DFT results

MgSF in C2/m by mTASK => theoretical energy band gap 1.41 eV
AgInGeS4 in I-4 by r²SCAN => static dielectric constant κ 8.9
Ba3Ga4O9 in R-3m by PBEsol => lowest optical-branch frequency at the BZ center (negative for an imaginary mode) -38.71 1/cm, ⟨ε_∞⟩ 4.846, orientationally averaged refractive index in the long-wavelength limit 2.201, extraordinary minus ordinary refractive index 0.057
NbW2S4Te2 in Cm by optB88-vdW => E_form -0.78 eV atom⁻¹
WTa2Mo6 in P-31m by PET-OMat-S (machine-learned potential) => cell volume per atom 16.3 Å³/atom
Ti6Al2N in Fm-3m by LDA => theoretical energy band gap 0.00 eV
SrMgAg5 in I-4m2 by PET-OMAD-S (machine-learned potential) (remark: without LO-TO splitting) => top zone-centre optical mode 276 1/cm
ordered Sn0.5Ge0.5 in Pmm2 by TASK => DOS within ~0.2 eV of E_F 0.020 states/eV per atom
skippenite (Bi2Se2Te) in R-3m by HSE06+D3(BJ) => cell volume per atom 28.9 Å³/atom; vs lab value: volume = 29.43 Å³/atom (diffraction)
AgAlSiS4 in I-4 by optB86b-vdW => cell volume per atom 21.7 Å³/atom
Ti5Ru in P4/mmm by PBEsol => C33 166.9 GPa, C44 74.31 GPa, orientationally averaged unscreened plasma frequency 4.622 eV, intraband plasma energy for polarisation parallel to the basal plane 5.191 eV, ω_p ∥ c 3.194 eV, ⟨ρλ⟩ (orientational average) 7.694 10⁻¹⁶ Ω m²
Sc4Ga5Si3 in Cm by HSE06 => E_form -0.45 eV atom⁻¹
2H-tungsten(IV) selenide, pressure: 3 GPa by PBEsol on HSE06 bands + spin-orbit coupling => directionally averaged hole mobility at room temperature 630.6 cm²/Vs, μ_h,ab (300 K) 759.4 cm²/Vs, c-axis μ_p at room temperature 373.0 cm²/Vs; vs lab value: WSe2 (P63/mmc): hole mobility = 178 cm²/(V s) (4.3e+16 carriers per cm³, in the basal plane, 295 K, Hall mobility, van der Pauw Hall effect), hole mobility = 80 cm²/(V s) (1e+16 carriers per cm³, 295 K, Hall mobility, Hall coefficient and conductivity); WSe2 (P63/mmc) at ambient pressure: hole mobility = 80 cm²/(V s)
BaCuBi in P-6m2 by AM05 => DOS within ~0.2 eV of E_F 0.230 states/eV per atom, mean Fermi speed 2.152 10⁵ m/s
CoCuAg8 in Cmmm, at the lattice parameters of CoCuPt8 by HSEsol => near-E_F spin polarization 1.43 %, largest local spin magnetic moment μ_spin 2.005 Bohr magnetons
SrCu2SiS3Se in P1, +1.6% (001) biaxial strain by HSE06 => theoretical minimum direct band gap 2.650 eV
Cs2PbSe2O8 in R-3m by TM => theoretical energy band gap 3.67 eV
CaMg7 in P-6m2 by LDA => DOS within ~0.4 eV of E_F 0.503 states/eV per atom
ordered Hf0.5Ti2.5MoGa2 in C2/m, +1.6% (001) biaxial strain by PET-OMAD-S (machine-learned potential) => strain energy E_s 5.438 meV per atom, mean in-plane normal stress in the tension-positive convention 3.346 GPa
CsTl2BiF6 in R3 by PBEsol (remark: doubtful) => hole effective mass (harmonic mean over directions) 2.629 m₀
ScRhH6 in R-3m by PBEsol => lowest optical-branch frequency at the BZ center (negative for an imaginary mode) 40.22 1/cm
NaBiSeTe in R3m by PBEsol => lowest optical-branch frequency at the BZ center (negative for an imaginary mode) 76.21 1/cm, ⟨ε_∞⟩ 12.52, mean phonon thermal conductivity κ_ph at a temperature of 300 K 1.393 W/(m K), lattice thermal conductivity κ_⊥ (normal to c) at room temperature 1.649 W/(m K), κ_L,c(300 K) 0.882 W/(m K), mean κ_lat of the monoisotopic crystal at room temperature 1.400 W/(m K)
zinc monosulfide (ZnS) in P6_3mc, uniaxially strained by +1% along [1-100] by CAM-B3LYP => theoretical energy band gap 5.96 eV; vs lab value: unstrained ZnS (phase not stated): band gap = 3.68 eV (300 K)
γ-TiCu in P4/nmm, +2.4% biaxial (100) strain at constant perpendicular cell length by PET-OMAD-S (machine-learned potential) => strain energy E_s 13.54 meV per atom, mean in-plane normal stress in the tension-positive convention 6.178 GPa